First-principles data

crystal	space group	case	functional	remark	formation energy from the elements [eV/atom]	lab value
hexagonal TaRh3	P63/mmc, no. 194	-	RPA@r²SCAN	-	-0.61	-
monoclinic AsS	C2/c, no. 15	-	rev-vdW-DF2	doubtful: it relaxed to a cell whose proportions differ from the given one's by over 8%	-0.19	formation enthalpy = -33.6 kJ/mol (at 298 K, by fluorine bomb calorimetry)
rhombohedral SnGe6Se3Te4	R3m, no. 160	-	r²SCAN+rVV10	-	-0.12	-
orthorhombic PdTeSe	Pmn21, no. 31	-	DFT-PBEsol	-	-0.30	-
tetragonal Ag4Al3	I4mm, no. 107	-	BEEF-vdW	-	0.02	-
trigonal Pt2Al3	P-3m1, no. 164	-	RPA@r²SCAN	doubtful: it includes the strain energy of another functional's geometry	-1.03	formation enthalpy = -475 kJ/mol (quoted from the de Boer and Pretorius compilations)
tetragonal PdPtAuZn	I4/mmm, no. 139	-	AM05	-	-0.32	-
tetragonal In4GeBi2Te	I-42m, no. 121	-	DFT-PBEsol	-	-0.01	-
rhombohedral V2TiZr2N5	R3m, no. 160	-	DFT-PBEsol	-	-1.59	-
tetragonal Ta4Pd	I4/m, no. 87	-	PET-OMat-S (machine-learned potential)	-	-0.10	-
rhombohedral Ta5W2	R-3m, no. 166	-	RPA@r²SCAN	-	-0.04	-
trigonal Cu3In2	P-3m1, no. 164	-	PET-OMAD-S (machine-learned potential)	-	0.02	-
rhombohedral InSnSe	R-3m, no. 166	-	rev-vdW-DF2	-	-0.27	-
tetragonal Ca2ScIn9	I4/mmm, no. 139	-	SevenNet-l3i5 (machine-learned potential)	-	-0.33	-
monoclinic CsRbPdSe2	C2/m, no. 12	C2/m atomic arrangement with 36% mixed pairs	DFT-HSE06	-	-1.04	-
Ta7Ni	Pm-3	-	DFT-HSE06	-	0.01	-
monoclinic Cs3GeSb3	Cm, no. 8	-	DFT-PBEsol	-	-0.36	-
orthorhombic CoNi7B4	Cmm2, no. 35	-	PET-OMat-S (machine-learned potential)	-	-0.27	-
triclinic CoAuInSb	P-1, no. 2	-	mBEEF	doubtful: it includes the strain energy of another functional's geometry	-0.10	-
tetragonal Zr3RuZn2	I4/mmm, no. 139	I4/mmm atomic arrangement with 56% mixed pairs	r²SCAN+SOC	doubtful: it includes the strain energy of another functional's geometry	-0.41	-
Y3Si5N9O	Pbcm	-	SevenNet-0 (machine-learned potential)	-	-1.59	-
B5H9	I4mm	-	rev-vdW-DF2	-	-0.01	-
LaTaN2O	P4mm	-	BEEF-vdW	-	-1.92	-
orthorhombic ordered Cd0.4Hg0.6S0.8Se0.2	Imm2, no. 44	-	DFT-PBEsol	-	-0.35	-